DFT results

crystal, space group, system, functional, remark, result, observed
GeSeS, I212121, temperature: 300, "derived from AMSET without the carriers' screening of phonons (r²SCAN's bands fitted to HSE06's, with spin-orbit coupling), and from the phonons' Boltzmann equation (r²SCAN+rVV10)", -, maximum p-type thermoelectric figure of merit at 900 K (κ_L scaled from 300 K) 0.335, -
antiperovskite Nd3PbN, -, -, DFT (r2SCAN), 4f moments left out, net magnetization 0.00 μB/atom, -
Nd3Ga5SiO14, P3, -, DFT (r2SCAN), -, modulus of rigidity 52 GPa; Young's modulus of elasticity 136 GPa, -
Sc6Sn2O(10-10) surface, P-3m1, -, DFT (r2SCAN), -, workfunction 3.80 eV, -
SrLu2S4, Pnma, "temperature: 300, mass of: S, mass: 79.0", "Boltzmann equation in r²SCAN, with S's mass set to 79", -, "directionally averaged κ_L at 300 K from the r2SCAN phonon BTE with one element's mass altered 2.50 W/(m·K); lattice thermal conductivity along the most conductive direction at 300 K (BTE, r2SCAN, atomic mass of one element changed) 3.98 W/(m·K); smallest principal component of the lattice thermal conductivity tensor at 300 K from the Boltzmann transport equation with r²SCAN and a modified mass for one element 1.56 W/(m·K); lattice thermal conductivity anisotropy κ_max/κ_min at 300 K with one element's mass changed (BTE, r2SCAN) 2.55; mean phonon thermal conductivity of the isotopically pure crystal at 300 K from the Boltzmann transport equation in r2SCAN, with the mass of one element altered 2.52 W/(m·K); average phonon linewidth-to-frequency ratio at 300 K from the r2SCAN Boltzmann transport equation with the mass of one element modified 1.22 %", -
aluminum vanadate, P-1, -, Boltzmann equation in r²SCAN+U, -, "r2SCAN+U coherence fraction κ_C/(κ_P + κ_C) at 300 K 8.16 %; r2SCAN+U Boltzmann-transport phonon thermal conductivity anisotropy factor (highest/lowest direction) at T = 300 K 1.36; lattice thermal conductivity along the least conductive direction at 300 K (BTE, r2SCAN+U) 6.67 W/(m·K); mode-averaged phonon linewidth normalized by frequency at 300 K in r2SCAN with a Hubbard U correction 1.3 %; Tr(κ_ph)/3 at 300 K from the phonon Boltzmann equation at the r2SCAN+U level 7.97 W/(m·K)", -
Fe2Be3B, R-3m, -, "r²SCAN, with independent particles", -, thin-film extinction coefficient (k) at λ = 248 nm 1.90; film n at 248 nm 2.12, -
AlSiTe3, P-31m, -, r²SCAN+D4, -, enthalpy of formation -0.33 eV per atom, -
IrSbSe4, P21/c, -, hybrid DFT (HSE06), -, computed band gap 1.19 eV, -
BaRuO4, P21/c, "gap: HSE06, wavelength: 225, period: 100, width: 30, height: 150", "r²SCAN with the gap of HSE06, with independent particles", -, film n at 225 nm 2.14; thin-film extinction coefficient (k) at λ = 225 nm 0.43, -
Ba8In2Ga, P-1, -, DFT-PBEsol, -, net magnetization 0.00 μB/atom, -
Ruddlesden–Popper Sr3Zr2O7, Cmc21, -, DFT (r2SCAN), -, mean atomic volume 14.8 Å³/atom, -
rhombohedral lanthanum aluminate, -, -, hybrid DFT (HSE06), -, computed band gap 5.28 eV, "band gap 5.6 eV (single crystal, optical measurement)"
KSr8, I4/mmm, (411) surface, DFT (r2SCAN), perhaps lowered by a distortion, surface energy γ 0.31 J/m^2, -
Ag2BeSiSe4, I-4, -, hybrid DFT (HSE06), without LO-TO splitting, top zone-centre optical mode 475 cm-1, -
ordered Mg0.8Cd0.2Se, Cmc21, -, "r²SCAN+rVV10, an upper bound", -, polarisation reversal barrier 59.1 meV/atom, -